First-principles data

| Compound | Symmetry | Case | Theory | Remark | Result | measured |
|---|---|---|---|---|---|---|
| O5 Sr2 W1 | C2 | - | WC | doubtful: it includes the strain energy of another functional's geometry | heat of formation -2.72 eV per atom | - |
| Ca2Sn2TeSeO12 | C2 | - | DFT-PBEsol | - | volume per atom 13.1 A^3/atom | - |
| Pd2Au3Cu | C2/m | neutral Au-on-Pd antisite (site 3 of 3), 36-atom cell | DFT-HSE06 | - | electronic density of states near the Fermi level (within about 0.4 eV) 0.257 states/eV per atom | - |
| At2 H4 Mg1 O2 | C2/m | point defect V_At^{0}, supercell size: 36 atoms | r²SCAN+rVV10 | - | net magnetic moment of the simulation cell (spin only) 0.998 μ_B; largest local spin magnetic moment μ_spin 0.091 μ_B | - |
| As1 Nd1 O1 Zn1(1 0 1) surface | P4/nmm | 3.6 Å thick layer | PBEsol+SOC | - | ionization potential 3.93 eV | - |
| Fe3 Sn1 Ta2 | P6_3/mmc | - | HISS | - | electronic density of states near the Fermi level (within about 0.4 eV) 0.501 states/eV per atom; spin polarization P close to the Fermi level -12.87 %; largest local spin magnetic moment μ_spin 3.120 μ_B | - |
| Pd1 Se1 | P6_3/mmc | - | SevenNet-l3i5 (machine-learned potential) | - | volume per atom 19.0 A^3/atom | Pd1 Se1 (P42/mbc): volume 19.50 Å³/atom (153 K, diffraction) |
| ordered Hf0.125Zr0.25Ti0.625N | R3m | point defect O_N (site 6 of 8), 12.5% O doping | PBEsol+DMFT | - | maximum long-time d-shell magnetic moment in the paramagnetic phase 0.156 μ_B; maximum instantaneous local moment of a d shell 1.456 μ_B | - |
| Ca2Ir2In | P4/mbm | (100) surface, 6.9 Å film | r²SCAN+SOC | - | workfunction 2.93 eV | - |
| Ag1 C1 N1 O1 | P2_1/m | two-dimensional crystal, 2 monolayers | HISS | - | CBM depth below vacuum 4.04 eV | - |
| HgZn4S4Se | Imm2 | - | DFT-r2SCAN | - | volume per atom 21.4 A^3/atom | - |
| S1 Te1 W1(0 0 1) surface | F-43m | 10.2 Å thick layer | MACE-MPA-0 (machine-learned potential) | - | surface energy γ 0.44 J m-2 | - |
| Mo3 Nb1 W2 | Cmmm | - | PET-MAD-S 1.6 (machine-learned potential) | - | lowest Γ-point phonon frequency excluding acoustic modes (imaginary reported as negative) 133.2 cm^-1 | - |
| TiSbSe4 | C2/m | - | r²SCAN+D3(BJ) | - | mean interlayer d-spacing 6.043 Å | - |
| B4 Cu1 Li6 O10 | P1 | point defect V_Li^{0} (site 2 of 6), supercell size: 42 atoms | DFT-HSE06 | doubtful | calculated maximum gap around the Fermi energy 2.154 eV | - |
| Hf3TiS4Se4 | Cm | - | MVS | - | direction-averaged hole mass mh (harmonic mean) 0.303 m₀ | - |
| Cu1 Sc1 Y1 | P31m | - | DFT-HSE06 | - | electronic density of states near the Fermi level (within about 0.4 eV) 0.477 states/eV per atom | - |
| As1 Nb3 P5 Ta3 | P1 | point defect V_Ta^{0} (next to 2 As and 4 P), supercell size: 48 atoms | DFT-HSE06 | - | calculated occupied-unoccupied gap 0.000 eV | - |
| Cu2 Ga1 La2 | C2/m | - | DFT-r2SCAN | - | a-axis length 7.010 Å; b-axis lattice constant 9.184 Å; lattice constant c 4.340 Å | - |
| Pt1 Te6 V2 | - | point defect Cl_Te (next to 1 Pt and 2 V) in a sheet, 1 out of 18 | DFT-HSE06 | - | ΔE_sub -1.19 eV | - |
| B1 La1 S3(1 0 0) surface | P2_1/m | 15.1 Å thick layer | LAK | doubtful: it includes the strain energy of another functional's geometry | surface energy γ 0.29 J m-2 | - |
| La2Au4GaSi3 | P-4m2 | neutral Au vacancy (site 3 of 3), 30-atom cell, from the pure elements | PET-OMat-S (machine-learned potential) | - | ΔEf 1.59 eV | - |
| VW2Si6 | C222 | neutral C interstitial, 36-atom cell | DFT-PBEsol | - | electronic density of states near the Fermi level (within about 0.4 eV) 0.248 states/eV per atom | - |
| Co1 Fe2(1 1 0) surface | I4/mmm | 4.0 Å thick layer | DFT-r2SCAN | - | workfunction 4.73 eV | - |
| Au3 Ba2 Ge1 Sn4 | P-4m2 | point defect V_Sn^{0} (site 1 of 3), 30-atom cell, μi = μi(pure element) | DFT-HSE06 | doubtful: it includes the strain energy of another functional's geometry | ΔEf 0.95 eV | - |
| BaPt2InSn | P21/m | (010) surface, 7.0 Å film | DFT-PBEsol | - | surface energy γ 0.86 J m-2 | - |
| C1 I2 Y2 | P-3m1 | point defect V_Y^{0}, supercell size: 45 atoms | TPSSh | - | calculated maximum gap around the Fermi energy 0.683 eV; calculated occupied-unoccupied gap 0.232 eV; net magnetic moment of the simulation cell (spin only) 1 μ_B | - |
| Pt3 Si4 Zr2(1 1 0) surface | Cmce | 10.1 Å thick layer | DFT (LDA) | - | workfunction 4.62 eV | - |
| Ag2 Au1 S4 V1(1 0 0) surface | I-42m | 11.1 Å thick layer | MACE-MPA-0 (machine-learned potential) | - | surface energy γ 0.12 J m-2 | - |
| B2 Co3 Mn1(1 1 0) surface | Fmm2 | 3.6 Å thick layer | DFT-r2SCAN | - | electronic density of states near the Fermi level (within about 0.2 eV) 0.437 states/eV per atom; spin polarization P close to the Fermi level -27.43 %; largest local spin magnetic moment μ_spin 3.691 μ_B | - |
| Cl3 Np1(0001) surface | P6_3/m | 4.2 Å thick layer | HSEsol | - | largest local spin magnetic moment μ_spin 3.924 μ_B | - |
| Sr2SnPbH12 | R-3 | - | DFT-HSE06 | - | calculated band-gap energy 0.94 eV | - |